- Sr6BiAl(BO3)6 [R-3]: DFT-r2SCAN mean atomic volume 12.3 Å³ per atom
- TiTaN [P3m1]: DFT-r2SCAN mean atomic volume 12.8 Å³ per atom
- NaZr2S4 [R-3m]: DFT-r2SCAN mean atomic volume 21.5 Å³ per atom
- Ba8Ge7O24S [P1]: DFT-HSE06 mean atomic volume 17.3 Å³ per atom
- ZrAl3-type MgPd3: DFT-r2SCAN mean atomic volume 15.2 Å³ per atom
- MgCdSeS [P3m1]: DFT-HSE06 mean atomic volume 25.8 Å³ per atom
- LTT CoLa2O4: DFT-HSE06 mean atomic volume 13.9 Å³ per atom [observed: CoLa2O4 (Cmce): volume = 13.50 Å³/atom (diffraction)]
- As3La4Se [I4/mmm]: r2SCAN+rVV10 mean atomic volume 29.1 Å³ per atom